First-principles data

γ′-Ni3Al (Pm-3m) by EAM (force field) → modulus of rigidity (Hill average) 43.52 GPa, isotropic Young's modulus in the Voigt–Reuss–Hill (VRH) scheme 115.8 GPa, c11 146.2 GPa, c12 98.28 GPa, c44 64.85 GPa; vs experimental value: shear modulus = 77 GPa (γ', polycrystalline average), Young's modulus = 203.1 GPa (L1_2), C11 = 224.3 GPa (cubic, single crystal), C12 = 148 GPa (γ'), C44 = 125.1 GPa (single crystal, 300 K)
Ba1 Cl2 O2 Zr1 (P4mm), under 8 GPa by GLLB-SC → calculated min. direct gap 4.685 eV
Al1 Cu1 Ta1 (Cmmm) by r²SCAN → calculated E_gap 0.0 eV
HfZr2NbO8 (R-3m), at 2.5 GPa by PET-OMat-S (machine-learned potential) → mean atomic volume 11 Å³ per atom
Al1 Hf1 N3 Ti3 (P-6m2), +1% [11-20] uniaxial strain by GGA-PBEsol → electronic density of states near the Fermi level (within about 0.4 eV) 0.289 states/eV per atom, E_strained − E_unstrained 1.265 meV/atom, σ_uniaxial (tensile > 0) 3.457 GPa
beta1-K2ThF6 by SevenNet-0 (machine-learned potential) → modulus of rigidity (Hill average) 17.35 GPa, isotropic Young's modulus in the Voigt–Reuss–Hill (VRH) scheme 45.74 GPa, c11 61.63 GPa, c12 32.01 GPa, c13 20.51 GPa, c33 114.3 GPa
TiZrNTe2, sheet by GGA-PBEsol → unit cell dimension a 3.359 Å, mean nearest-neighbour distance 2.468 Å, thickness d from the bottommost to the topmost atom 6.370 Å, shortest Te–neighbor distance in the first coordination shell 2.791 Å, maximum first-shell Te–neighbour separation r_max 2.932 Å
Cd3 Se1 Te2 (I-4m2), under biaxial strain of +1.6% in the (001) plane by MACE-MPA-0 (machine-learned potential) → mean atomic volume 35 Å³ per atom
HfZrO4 (P-4m2), +1% uniaxial strain along [110] by GGA-PBE → E_strained − E_unstrained 1.331 meV/atom, σ_uniaxial (tensile > 0) 4.027 GPa
MgZnO2 (P3m1), +1.5% uniaxial strain along [11-20] by PBE0 → calculated min. direct gap 4.184 eV; vs experimental value: MgZnO2 (alloy, P63mc): band gap = 4.5 eV (film)
C3 Ge1 Si3 Sn1 (P3m1) by GGA-PBEsol → unit cell dimension a 3.345 Å, unit-cell parameter c 11.48 Å, ρ 4.652 g/cm^3, mean nearest-neighbour distance 1.985 Å
CoI2 (P-3m1), at 0.5 GPa by rev-vdW-DF2 → electronic density of states near the Fermi level (within about 0.2 eV) 0.807 states/eV per atom, Fermi velocity averaged over the Fermi surface 2.539 10⁵ m/s, spin polarisation in the vicinity of the Fermi level 97.31 %, maximum local spin moment 0.908 μB
B2 O7 Sr1 Ti2 (R32), +3% [11-20] uniaxial strain by GGA-PBEsol → mean atomic volume 16 Å³ per atom
In3GaAs3Sb (Amm2) by GGA-PBEsol → incompressibility 53 GPa
As4 Ga5 Sb1 (Cm), +3% [010] uniaxial strain, lateral dimensions fixed by GGA-PBEsol → mean nearest-neighbour distance 2.480 Å, shortest Sb–neighbor distance in the first coordination shell 2.620 Å, maximum first-shell Sb–neighbour separation r_max 2.638 Å
rutile magnesium fluoride (P42/mnm), -0.8% [110] uniaxial strain by GGA-PBE → ⟨ε⊥⟩ 0.123 %
Ag2 Ca1 Cr1 F7 (Ima2) by PBE+U → maximum local spin moment 2.920 μB
Cr3O (P-31c) by LAK → electronic density of states near the Fermi level (within about 0.4 eV) 1.020 states/eV per atom
Li2 O6 Te1 Zr1 (R3), biaxially strained by +1.6% in the (0001) plane, cell otherwise fixed by r²SCAN+D3(BJ)-ATM+SOC → reciprocal of the direction-averaged inverse hole effective mass 2.616 m_0, E_strained − E_unstrained 4.973 meV/atom, average in-plane stress (σxx + σyy)/2 (tensile > 0) 4.513 GPa
K2PtCl6-type Rb2WCl6 by GGA-PBEsol → formation energy per atom -1.4 eV atom⁻¹; vs experimental value: formation enthalpy = -1429 kJ/mol (single crystal, 298 K)
Mg5Cu2O7 (C2/m) by SevenNet-0 (machine-learned potential) → modulus of rigidity (Hill average) 52.57 GPa, isotropic Young's modulus in the Voigt–Reuss–Hill (VRH) scheme 142.5 GPa, ν_VRH 0.355, vL (polycrystal) 7.242 km/s, polycrystalline shear wave velocity 3.433 km/s, Debye temperature derived from elastic moduli 541.3 K
Ge2 S1 Se1 (Pmm2) by GGA-PBE → lowest optical-branch frequency at the BZ center (negative for an imaginary mode) -97.41 1/cm
Ge2 O6 Sn1 (C222) by rigid-ion Morse (force field) → mean atomic volume 19 Å³ per atom
Ag2 In1 Mg1 (Fm-3m) by GGA-PBEsol → ρ 8.046 g/cm^3, mean nearest-neighbour distance 2.876 Å, unit cell dimension a 6.641 Å, average nearest-neighbor distance at the 8-coordinate Mg site 2.876 Å